Computed values

| compound | symmetry | system | functional | remark | K0 [GPa] | measured |
|---|---|---|---|---|---|---|
| ordered Ta₀.₅Nb₀.₅Co₃ | No. 123 | - | SevenNet-l3i5 (machine-learned potential) | - | 232 | - |
| FeIr2Ni | P4/mmm | - | SevenNet-l3i5 (machine-learned potential) | not the ground state | 260 | - |
| WN | No. 186 | - | GGA-PBE | - | 301 | WN (P-6m2): bulk modulus = 383 GPa |
| ordered Ga₀.₅Al₀.₅As₀.₅Sb₀.₅ | No. 160 | - | MACE-MPA-0 (machine-learned potential) | - | 54 | - |
| wurtzite AlAs | P63mc | on the lattice of GaAs | CHGNet 0.3.0 (machine-learned potential) | - | 58 | unstrained AlAs (zincblende, F-43m): bulk modulus = 77 GPa |
| hexagonal WO₃ | No. 191 | - | GGA-PBE | - | 181 | WO3 (P21/c): bulk modulus = 27 GPa |
| YSc₂Al₂N₅ | No. 8 | - | PET-OMAD-S+D3(BJ) (machine-learned potential) | - | 203 | - |
| GaSb | - | on the lattice of GaBi | GGA-PBE | - | 27 | unstrained GaSb (zincblende, F-43m): bulk modulus = 58 GPa (low-temperature limit) |